Calculated properties

Crystal & Space group & System & Method & Result & observed \\
\hline
RbBa2PCl2 & P-6m2 & (11-20) surface, 6.7 Å film & DFT-PBEsol & computed energy band gap 0.43 eV & - \\
defect stannite ZnIn$_{2}$Se$_{4}$ (101) surface & - & 10.2 Å film & HSE06@PBE & computed smallest direct gap 1.924 eV & ZnIn2Se4 (I-42m): band gap = 1.82 eV (film, 293 K, optical absorption) \\